Simulation summary

We ran PBE on an isolated sheet of NbSn2SSe5 and found that its average nearest-neighbor distance is 2.607 Å, its thickness between the outermost atoms is 3.380 Å, its a is 3.721 Å, its b-axis lattice constant is 20.21 Å and its average distance from the Nb site to its 6 nearest neighbors is 2.626 Å. When an isolated sheet of Nb2SSe3 is calculated with LDA, the density of states within about 0.2 eV of the Fermi energy is 0.814 states/eV per atom. We ran SCAN on GaInO3 in R-3c, rhombohedral (remark: doubtful: it includes the strain energy of another functional's geometry) and found that its formation energy per atom is -1.87 eV per atom. When AlCu in R-3m is calculated with EAM (force field) (remark: doubtful: it relaxed to a cell whose proportions differ from the given one's by over 8%), the average volume per atom is 14.4 Å³/atom. Experiment gives AlCu (C2/m) a volume of 14.03 Å³/atom (diffraction).